Zn$_6$Be$_{21}$GeTe$_{28}$ (space group R3, No. 146) by DFT-r2SCAN -> bulk modulus 55 GPa
Sr$_2$HfSiO$_6$ (space group Fm-3m, No. 225) by DFT-r2SCAN -> formation energy -3.4 eV per atom
Li$_4$MgO$_3$ (space group Ibca, No. 73) by DFT-HSE06 -> volume 9 Å³ per atom
Lu$_2$Ac$_3$Al$_3$O$_{12}$ (space group Ia-3d, No. 230) by DFT-HSE06 -> calculated band gap 4.8 eV
FeCoP (space group P-62m, No. 189) by DFT-r2SCAN (remark: the magnetic order is undecided) -> largest atomic moment 2.24 μB, magnetisation 0.80 T, size of the spin polarisation at Fermi level 54 %, lead of parallel spins over the best other order 4 meV per magnetic atom
LuSeI (space group Pmmn) by DFT-HSE06 -> volume 38 Å³ per atom
HfNbB2 (space group Cmcm) by DFT-r2SCAN -> volume 13 Å³ per atom
Sr$_2$Si$_3$O$_8$ (space group P2$_1$/c, No. 14) by DFT-HSE06 -> calculated least direct gap 6.21 eV
Ba$_3$Mg$_4$Si$_4$ (space group Immm, No. 71) by DFT-r2SCAN -> formation energy -0.4 eV per atom
LaNi$_5$ (space group P6/mmm, No. 191) by DFT (LDA) -> volume 13 Å³ per atom; vs experimental value: volume = 14.46 Å³/atom (diffraction)
TiS$_2$ (space group P6$_3$/mmc, No. 194) by r2SCAN+rVV10 -> density 3.25 g/cm³, cohesive energy 5.04 eV/atom, states at Fermi level 0.131 per eV per atom; vs experimental value: TiS2 (C6, P-3m1): density = 3.27 g/cm³; TiS2 (P-3m1): cohesive energy = 4.94 eV per atom (heats of formation)
NiGe$_2$O$_6$ (space group P4$_2$/mnm, No. 136) by r2SCAN+rVV10 -> magnetic moment 0.0 μB per atom